{"compound": "BiSbSe3", "space_group": "Cm", "method": "PBE+D3(BJ)", "theoretical density [g/cm³]": 7.037, "average distance from each atom to its closest neighbor [Å]": 2.718, "unit cell dimension a [Å]": 14.62, "lattice parameter b [Å]": 4.003, "lattice parameter c [Å]": 9.180, "∠(a, c) of the conventional cell [°]": 93.89}
{"compound": "rutile-type zirconium(IV) oxide", "system": "on the lattice of SnO2", "method": "PBE", "remark": "without LO-TO splitting", "top zone-centre optical mode [cm^-1]": 790, "experiment": "unstrained ZrO2 (monoclinic, P21/c): highest zone-centre phonon = 757 cm⁻¹ (highest Raman-active mode, Raman spectroscopy)"}
{"compound": "W4S5Se3", "space_group": "P3m1", "system": "-3% biaxial strain in the (0001) plane, other dimensions held", "method": "GFN1-xTB (tight binding)", "average electron effective mass [mₑ]": 0.60}
{"compound": "TiRuNbN3", "space_group": "P3m1", "method": "PET-OMat-S (machine-learned potential)", "enthalpy of formation [eV/atom]": -0.71}
{"compound": "BaCaMg4As4", "space_group": "P2/m", "method": "PBE", "remark": "doubtful: it includes the strain energy of another functional's geometry", "enthalpy of formation [eV/atom]": -0.93}
{"compound": "silver antimony disulfide", "space_group": "R3m", "method": "r2SCAN", "volume [Å3/atom]": 23.6, "experiment": "AgSbS2 (C2/c): volume = 23.17 Å³/atom (diffraction)"}
{"compound": "B2 ErZn", "space_group": "Pm-3m", "system": "+1% uniaxial strain along [110]", "method": "r2SCAN+D4", "DOS within ~0.2 eV of EF [states/eV per atom]": 1.262, "Fermi velocity averaged over the Fermi surface [10⁵ m/s]": 2.450, "spin polarisation near the Fermi level [%]": -45.58, "maximum atom-resolved spin moment [μ_B]": 2.773, "uniaxial stress (tension positive) [GPa]": 0.943}
{"compound": "Ba6GaN5", "space_group": "P63/mcm", "method": "PBE", "lowest optical-branch frequency at the BZ center (negative for an imaginary mode) [cm^-1]": 24.48}
{"compound": "W3MoS7Se", "space_group": "P3m1", "system": "+2% biaxial strain in the (0001) plane", "method": "HSE06@PBE", "computed bandgap [eV]": 0.70}
{"compound": "Ir2Pt2GeSi3", "space_group": "Pm", "system": "-1% biaxial strain in the (001) plane", "method": "r2SCAN", "unit cell dimension a [Å]": 5.440, "lattice parameter b [Å]": 3.538, "lattice parameter c [Å]": 6.169, "theoretical density [g/cm³]": 13.03, "average distance from each atom to its closest neighbor [Å]": 2.409, "shortest bond length from Ir to its first coordination sphere [Å]": 2.389}
{"compound": "ZrSi5N8", "space_group": "Pm", "method": "LDA", "volume [Å3/atom]": 11.3}
{"compound": "potassium chloropalladite", "space_group": "P4/mmm", "system": "+1.5% biaxial strain in the (001) plane", "method": "r2SCAN", "lowest optical-branch frequency at the BZ center (negative for an imaginary mode) [cm^-1]": 85.05}